Simulation summary

Q: What does r2SCAN give for Te substituting for V in scheelite-type ScVO4 (space group I41/a) (1 in 4)?
A: The unit-cell parameter c is 10.52 Å, the avg. dopant–NN distance (4 neighbors) is 1.882 Å and the change in average atomic volume is 0.561 %.

Task: estimate the PBEsol result for a neutral sulfur vacancy (V_S) (4-fold site) in CaGaAlS4 (space group #63) (56-atom cell).
Answer: greatest distance moved by any host atom 0.521 Å

Q: What does SOGGA give for the (001) SrCuSn2 surface (space group #63) (4.5 Å film)?
A: The work function Φ is 3.74 eV.

Task: estimate the HSE12s result for a (010) film of V3W3Cr2 (about 8 Å thick ({110} on the underlying tetragonal axes), with Ta for the outermost V).
Answer: work function Φ 4.98 eV

Task: estimate the r2SCAN result for LaY3Hf2Zr2O14 (space group #12) (remark: doubtful).
Answer: reciprocal of the direction-averaged inverse hole effective mass 0.815 m_0

Q: What does OFR2 give for Pd5Se (space group #12)?
A: The DOS near E_F (about ±0.2 eV) is 0.775 states/eV per atom.

Task: estimate the PBEsol result for the (100) Au2CuIn surface (space group #139) (4.2 Å film).
Answer: surface energy γ 0.93 J/m2

Task: estimate the HSE06 result for In2Al5As6Sb (space group #160) (remark: doubtful).
Answer: calculated widest gap in the density of states around E_F 0.483 eV

Task: estimate the HSE06 result for manganese replacing niobium (Mn_Nb) in CrTa2NbC4 (space group #160) (1 in 4) (remark: doubtful: it includes the strain energy of another functional's geometry).
Answer: substitution energy 2.79 eV

Q: What does vdW-DF-cx give for a thin (001)-oriented layer of TiNiCu2 (about 10 Å thick ({001} on the underlying tetragonal axes))?
A: The DOS near E_F (about ±0.2 eV) is 0.692 states/eV per atom.

Task: estimate the HSEsol result for the (100) Zn2GaPN4 surface (space group #82) (11.1 Å film).
Answer: calculated bandgap 1.92 eV

Q: What does PBEsol give for the (11-20) surface of CaHgI2 (space group R-3m) (11.0 Å film)?
A: The EA is 2.54 eV.

Q: What does MACE-MPA-0 (machine-learned potential) give for the (11-20) Be2Hf surface (space group #191) (7.5 Å film)?
A: The surface energy γ is 2.11 J/m2.

Task: estimate the HSE12s result for the (100) FePt4 surface (space group #87) (12.2 Å film).
Answer: DOS near E_F (about ±0.2 eV) 0.516 states/eV per atom, DOS spin polarization near E_F -43.21 % and maximum spin magnetic moment on a single atom 3.960 μ_B

Task: estimate the r²SCAN+SOC result for Cd substituting for Au (6-fold site) in Ca2Au9Sn (space group C2/m) (1 in 27) (remark: doubtful: it includes the strain energy of another functional's geometry).
Answer: substitution energy 0.00 eV

Task: estimate the PBEsol result for NiZr (space group #139).
Answer: formation energy per atom -0.36 eV/atom
Experimentally, NiZr (Cmcm) has a formation enthalpy of -97.1 kJ/mol (powder, calorimetry).